With r²SCAN+D3(BJ), we obtain for TaNbO (P4mm) a ΔEf of -1.22 eV per atom.

With HSE06+D3(BJ), we obtain for C2H6Cl2SO (P21) a theoretical minimum direct energy gap of 3.734 eV.

Calculations on TeAsCl (P3m1) with RPA@r²SCAN yield a ΔEf of -0.34 eV per atom.

With HISS, we obtain for tetragonal TaPd2Ni (I4/mmm) a mean atomic volume of 14.0 A^3/atom.

With GGA-PBEsol, we obtain for monoclinic Cd3Zn3S4Se2 (C2/m) (lattice fixed to that of Cd3Sn3S4Se2) (remark: doubtful: the gap is so narrow that the bands may be inverted) an electron effective mass m* of 0.11 m_0.

Calculations on BaNbP2O8 (P-3m1) (+2.25% shear strain between [0001] and [1-100]) with r²SCAN (remark: doubtful: a missing or small moment may come from starting with too little spin, or none) yield a N(E) within ~0.4 eV of EF of 0.384 states/eV per atom.

Calculations on monoclinic Ti2Pt2SiGe (P2_1/m) (at p = 8 GPa) with r²SCAN (remark: doubtful: the average over energy may be far from the value at the Fermi level itself, and can even change the other way) yield a N(E) within ~0.4 eV of EF of 0.358 states/eV per atom.

Calculations on monoclinic C16H6Cl2N4 (P2_1/c) (at p = 1.5 GPa) with r²SCAN+D3(BJ) yield a longest center-to-vertex distance in the C coordination polyhedron of 1.489 Å and a volumetric change of -8.518 %.

With HSE, we obtain for cubic IrSbTe (P2_13) (under biaxial strain of +2% in the (111) plane) (remark: doubtful: two programs disagree under PBEsol) an energy relative to the unstrained structure of 14.16 meV atom⁻¹.

With DFT-LDA, we obtain for rhombohedral GeHfO3 (R3m) (remark: without LO-TO splitting) a highest optical phonon frequency at Γ of 679 1/cm.

Calculations on monoclinic RuO4 (C2/c) (at p = 2 GPa) with SCAN (remark: doubtful) yield a mh* (harmonic average over directions) of 4.542 m_0.

With r²SCAN, we obtain for B1 AlN a mean atomic volume of 8.2 A^3/atom. When AlN (P63mc) is measured, the volume is 10.43 Å³/atom (diffraction).

Calculations on tetragonal Hf8Ru3Pd (P4/mmm) with HSE yield a ΔEf of -0.57 eV per atom.

With MACE-MPA-0 (machine-learned potential), we obtain for orthorhombic CrRhNi2 (F222) (under biaxial strain of +2.4% in the (001) plane) an average in-plane stress (σxx + σyy)/2 (tensile > 0) of 6.369 GPa.

With GGA-PBEsol, we obtain for tetragonal NbSnAs (P4/nmm) a wavenumber of the lowest-lying optical phonon at the Brillouin zone centre (negative if imaginary) of 73.25 1/cm.

Calculations on La2NiGa10 (I4/mmm) (+2% biaxial strain in the (100) plane) with PBEsol+DMFT yield a largest lasting magnetic moment of any d shell in the paramagnetic regime of 0.039 Bohr magnetons, a largest instantaneous d-shell magnetic moment of 0.985 Bohr magnetons and a quasiparticle mass enhancement of 1.042.

With GGA-PBEsol, we obtain for orthorhombic Mn2Pd3Ni3 (Pmmm) a N(E) within ~0.2 eV of EF of 0.964 states/eV per atom, a near-EF spin polarization of -7.00 %, a G_VRH of 88.76 GPa, an isotropic Young's modulus in the Voigt–Reuss–Hill (VRH) scheme of 229.7 GPa, a largest single-site spin moment (m_max) of 3.500 Bohr magnetons and an isotropic Poisson ratio (VRH) of 0.294.

Calculations on monoclinic Zr2Au4Ga3 (C2/m) with GGA-PBEsol (remark: doubtful: it relaxed to a cell whose proportions differ from the given one's by over 8%) yield a mean atomic volume of 17.8 A^3/atom.

With r²SCAN0, we obtain for orthorhombic CBr2Se4 (Pna2_1) a theoretical minimum direct energy gap of 3.029 eV.

With rVV10, we obtain for monoclinic C10H6Ga2F4N4 (C2/m) (uniaxially strained by +3% along [001]) an energy relative to the unstrained structure of 0.206 meV atom⁻¹ and a stress along the uniaxial loading direction (positive for tension) of 0.192 GPa.

With SevenNet-0 (machine-learned potential), we obtain for trigonal Co8NiAg (P3m1) a K0 of 191 GPa.

With rVV10, we obtain for Si2H8NO2P (P21/c) a G_VRH of 5.55 GPa, an isotropic Young's modulus in the Voigt–Reuss–Hill (VRH) scheme of 14.06 GPa and an isotropic Poisson ratio (VRH) of 0.268.

Calculations on tetragonal Ba3PbS4 (P4/mmm) with WC yield a theoretical minimum direct energy gap of 1.514 eV.

With DFT-LDA, we obtain for tetragonal TiW2Re4 (I4mm) (remark: doubtful: it includes the strain energy of another functional's geometry) a ΔEf of 0.00 eV per atom.